r²SCAN gives Bi6TeO12 [R-3] a mean atomic volume of 15.6 Å³ per atom.
r²SCANh gives CsWN2 [Fd-3m] a mean atomic volume of 20.6 Å³ per atom.
r²SCAN gives TaZn$_{2}$ [P6$_{3}$/mmc] a mean atomic volume of 14.6 Å³ per atom.
HSEsol gives Tl$_{24}$PbZn$_{7}$Cl$_{40}$ [I$\bar{4}$m2] a mean atomic volume of 27.8 Å³ per atom.
HSE06+D3 predicts that Sb$_{4}$As$_{2}$Se$_{3}$ [P$\bar{3}$m1] has a mean atomic volume of 24.3 Å³ per atom.
Experimentally, V (Im-3m) has a volume of 13.83 Å³/atom (298 K, diffraction). r²SCAN predicts that vanadium [Pm$\bar{3}$n] has a mean atomic volume of 13.5 Å³ per atom.
In experiments on LaSi (Pnma), the volume is 25.16 Å³/atom (diffraction). r²SCAN+rVV10 predicts that FeB-type LaSi [Pnma] has a mean atomic volume of 25.6 Å³ per atom.
r²SCAN+U predicts that Mn$_{2}$V$_{3}$O$_{8}$ [Pca2$_{1}$] has a mean atomic volume of 11.1 Å³ per atom.
r²SCAN+rVV10 predicts that SnS$_{3}$ [P2$_{1}$/m] has a mean atomic volume of 24.4 Å³ per atom.
Experiment gives EuMgPd (Pnma) a volume of 23.96 Å³/atom (diffraction). r²SCAN predicts that EuMgPd [Pnma] has a mean atomic volume of 23.4 Å³ per atom.
In the lab, Tl4V2O7 (P-3m1) shows a volume of 18.17 Å³/atom (293 K, diffraction). HSE gives Tl4V2O7 [P-3m1] a mean atomic volume of 18.9 Å³ per atom.
r²SCAN gives PbY$_{5}$Te$_{4}$ [I4/m] a mean atomic volume of 29.8 Å³ per atom.